Simulation summary

| crystal | symmetry | case | method | remark | result | experiment |
|---|---|---|---|---|---|---|
| Nb2TiO6 | P-3m1 | - | r²SCAN+rVV10 | - | density of states N(E) averaged over approximately EF ± 0.2 eV 0.928 states/eV per atom; spin polarization near the Fermi level 6.88 %; maximum site-projected spin moment 0.652 μB | - |
| FeGe2 | Fmmm | - | PBEsol | - | density of states N(E) averaged over approximately EF ± 0.4 eV 0.472 states/eV per atom; maximum site-projected spin moment 1.266 μB | FeGe2 (I4/mcm): ordered moment = 1.2 μB (for Fe) |
| HfZrSi2O8 | I-4 | - | PBEsol | - | mean atomic volume 9.7 Å³/atom | - |
| GeCSi6 | R3 | under biaxial strain of -2% in the (0001) plane | r²SCAN | - | density of states N(E) averaged over approximately EF ± 0.2 eV 0.131 states/eV per atom; E_strain 8.834 meV/atom; mean biaxial stress (tension positive) -4.256 GPa | - |
| MgAl2CSi | P3m1 | pressurized to 3 GPa | PBEsol | - | density of states N(E) averaged over approximately EF ± 0.2 eV 0.186 states/eV per atom | - |
| Sn5MgO6 | P4mm | under biaxial strain of +0.8% in the (001) plane | r²SCAN+D3(BJ) | - | calculated E_gap 0.69 eV | - |
| SiC | Imm2 | - | GFN1-xTB (tight binding) | - | bulk elastic modulus 187 GPa | SiC (cubic, F-43m): bulk modulus = 225 GPa |
| NaCrO2 | C2/m | - | PBE | - | directionally averaged hole effective mass (harmonic mean) 2.505 m₀; maximum site-projected spin moment 2.733 μB | - |
| zinc-blende GaP | F-43m | - | PBEsol | - | unit-cell parameter a 5.435 Å; ρ_calc 4.165 g/cm³; average distance from each atom to its closest neighbor 2.354 Å; minimum pair distance r_min around Ga sites 2.354 Å | a = 5.451 Å (zincblende, 300 K), density = 4.13 g/cm³ (zincblende, 300 K) |
| TlIn | P4/mmm | - | LDA | - | mean atomic volume 26.2 Å³/atom | - |
| Sn2Ge3SiN8 | Cm | under biaxial strain of +1.5% in the (001) plane | vdW-DF-cx | - | calculated E_gap 1.01 eV | - |
| Ga2AlN3 | P3m1 | ε_[11-20] = -2.4%, uniaxial | LDA | - | conduction-band effective mass 0.24 m₀ | - |
| PbSi7C4Ge4 | P3m1 | - | PET-OMAD-S (machine-learned potential) | - | mean atomic volume 15.4 Å³/atom | - |
| cuprite (Cu2O) | - | under biaxial strain of +2.4% in the (001) plane | PBEsol+D3(BJ) | - | mean atomic volume 12.3 Å³/atom | unstrained Cu2O (Pn-3m): volume = 12.97 Å³/atom (diffraction) |
| SrCaHf2O6 | I-42m | - | HSE06 | - | calculated E_gap 5.78 eV | - |
| ε-InSe | - | under biaxial strain of -2% in the (0001) plane | PBE+D3(BJ) | - | mean atomic volume 28.3 Å³/atom | - |
| Mg3B2O6 | Pnnm | -1.5% biaxial strain in the (010) plane | PBEsol | - | d_max from Mg to its first coordination shell 2.118 Å; relative change in the (010) interplanar spacing 0.923 % | - |
| CuFeC2O6 | R-3 | -2.25% biaxial strain in the (0001) plane | B3LYP | - | maximum site-projected spin moment 3.934 μB | - |
| PbTiO3 | P4mm | - | PBEsol | doubtful | conduction-band effective mass 0.79 m₀ | - |
| Li3TaSe2Te2 | F-43m | - | HSE06 | doubtful: it includes the strain energy of another functional's geometry | E − E(Cmm2 ordering) 3.086 meV/atom | - |
| PbSi5C6 | P3m1 | - | PET-MAD-S 1.6 (machine-learned potential) | - | elastic stiffness coefficient c44 110.1 GPa; polycrystalline Poisson's ratio ν (Hill average) 0.203; polycrystalline longitudinal elastic wave velocity vl 8.551 km s⁻¹; aggregate shear-wave velocity VS 5.220 km s⁻¹; elastic-constant Debye temperature TD 758.0 K | - |
| AuTlAsCl | P3m1 | - | PBE+rVV10L | - | density of states N(E) averaged over approximately EF ± 0.2 eV 0.558 states/eV per atom; average Fermi velocity 3.119 10⁵ m/s | - |
| ZrSi3O8 | C2/m | - | PET-OMat-S (machine-learned potential) | - | mean atomic volume 9.2 Å³/atom | - |
| Sb4Se3SI4 | Pm | ε_[100] = -2%, uniaxial | PBE+D3(BJ) | - | conduction-band effective mass 0.33 m₀ | - |
| MoAlN2 | P3m1 | - | PBE | - | (ρλ)_avg over directions 10.64 10⁻¹⁶ Ω m²; (ρλ)_ab 11.57 10⁻¹⁶ Ω m²; (ρλ)_c 9.171 10⁻¹⁶ Ω m²; polycrystalline Poisson's ratio ν (Hill average) 0.340; polycrystalline longitudinal elastic wave velocity vl 7.433 km s⁻¹; aggregate shear-wave velocity VS 3.657 km s⁻¹ | - |
| cubic VC | - | under biaxial strain of -1.6% in the (001) plane | r²SCAN | - | density of states N(E) averaged over approximately EF ± 0.2 eV 0.521 states/eV per atom; average Fermi velocity 5.002 10⁵ m/s; E_strain 11.26 meV/atom; mean biaxial stress (tension positive) -12.98 GPa | - |
| LuBaPI2 | P-6m2 | at 6 GPa | rVV10 | - | mean atomic volume 36.3 Å³/atom | - |
| Ca2BiTaO6 | I4/m | at 4 GPa | LDA | - | mean atomic volume 13.2 Å³/atom | - |
| PtMn3 | Pm-3m | - | PBEsol | - | magnetic moment 0.47 Bohr magnetons per atom | - |
| HfO2 | - | two-dimensional (2D) nanosheet | HSEsol | - | calculated E_gap 6.49 eV | - |
| Au7Ag | Pmmm | - | PW91 | - | calculated E_gap 0.00 eV | - |
| YZnSn | Imma | - | RPBE | - | density of states N(E) averaged over approximately EF ± 0.2 eV 0.581 states/eV per atom | - |